First-principles data

Heusler SnFe₂Ti (space group Fm3̄m) / HSE06 / lattice constant a 5.960 Å / density 8.729 g/cm³ / mean distance to the nearest neighbour 2.581 Å / mean distance from Ti to its 8 nearest neighbours 2.581 Å; vs expt.: a = 6.074 Å (diffraction)
monoclinic As₂Se₃ (space group C2/m), Rh substituting for As (6-fold site), 1 out of 12 / r²SCAN+D3(BJ) / substitution energy -1.14 eV
α-PbO2-type GeO₂ (space group Pbcn), B substituting for Ge, 1 out of 8 / HISS (remark: doubtful) / calculated widest gap near the Fermi level 2.905 eV; vs expt.: undoped GeO2 (rutile, P42/mnm): band gap = 4.6 eV
tetragonal MgCa₂Sr₂ (space group I4/mmm), (100) surface, film 8.3 angstroms in thickness / GGA-PBEsol / work function 2.72 eV
Al2AsSb (space group P3m1) / r²SCAN / calculated band gap 0.92 eV
trigonal K₂RbCs₃Sb₂ (space group P3m1) / r²SCAN (remark: doubtful) / hole mass (harmonic mean over directions) 1.374 m_e
Bi2SO6 (space group C2/c), (001) surface, 15.6 Å film / MACE-MPA-0 (machine-learned potential) / surface energy 0.44 J/m²
monoclinic CdAg₂SiSe₂Te₂ (space group C2), B substituting for Si, 1 out of 4 / r²SCAN / lattice constant a 13.61 Å / lattice constant b 6.005 Å / lattice constant c 5.989 Å / mean distance from the doped site to its 4 nearest neighbours 2.197 Å / change in volume per atom -2.591 %
triclinic WTa (space group P1̄), neutral vacancy on the W sublattice (site 3 of 4), 32-atom simulation cell / r²SCAN / density of states within about 0.4 eV of the Fermi level 0.740 states/eV per atom
MoCoGa (space group F-43m) / r²SCAN+rVV10 / formation energy -0.09 eV per atom
cubic ZnCo₄Sc (space group F4̄3m) / PBEsol+DMFT / largest lasting moment of a d shell in the paramagnet 0.562 μB / largest instantaneous moment of a d shell 1.510 μB
orthorhombic AlPtLu (space group Pnma) / r²SCAN / density of states within about 0.4 eV of the Fermi level 0.425 states/eV per atom
tetragonal Al₂PSb (space group I4̄2d), Sn substituting for Sb, 1 out of 16 / HSE06 / substitution energy 1.82 eV
L12 Pt₃Co, Hf substituting for Pt, 1 out of 24 / HSEsol (remark: doubtful) / net spin moment of the cell 23.53 μB
monoclinic Au₂MgF₈ (space group P2₁/c), Cl substituting for F (site 1 of 4), 1 out of 32 / TM (remark: doubtful: it includes the strain energy of another functional's geometry) / substitution energy 1.65 eV
monoclinic TaSiC₂ (space group Cm), Ga substituting for Si (site 1 of 2), 1 out of 12 / GGA-PBEsol / density of states within about 0.4 eV of the Fermi level 0.303 states/eV per atom
Mg5AgZn2 (space group Fmmm), neutral O interstitial, 32-atom cell / TM / density of states within about 0.4 eV of the Fermi level 0.312 states/eV per atom
rhombohedral AgCaF₃ (space group R3c), (112̄0) surface, film 11.9 angstroms in thickness / HSE06 / electron affinity 2.98 eV
Ti2Si (space group I4/mcm) / mBEEF / volume 15.3 Å³ per atom
orthorhombic Ga₄NP₂Sb (space group Pmm2), neutral vacancy on the Sb sublattice, 32-atom simulation cell / optPBE-vdW / density of states within about 0.4 eV of the Fermi level 0.152 states/eV per atom
monoclinic Zn₄CdSe₂Te₃ (space group Cm), P substituting for Te (next to 3 Cd and 1 Zn), 1 out of 9 / r²SCAN+rVV10 (remark: doubtful: the moment doesn't fit the electron count, so bands are partly filled on this k-mesh) / net spin moment of the cell 0.553 μB / largest spin moment on one atom 0.109 μB
rhombohedral GaCr₃Mg₂S₈ (space group R3̄m) / r²SCAN (remark: not the ground state) / largest spin moment on one atom 2.909 μB
Ta8Nb5 (space group P-1) / HSE06 / density of states within about 0.4 eV of the Fermi level 1.071 states/eV per atom
tetragonal VMgGe (space group P4/nmm), (100) surface, film 7.6 angstroms in thickness / GGA-PBEsol / calculated band gap 0.00 eV